First-principles data

Cl6Cs2InLi (No. 166), +1.6% biaxial strain in the (0001) plane; PET-OMAD-S+D3(BJ) (machine-learned potential); cell volume per atom 26.4 A^3/atom; vs expt.: unstrained Cl6Cs2InLi (R-3m): volume 28.02 Å³/atom (diffraction)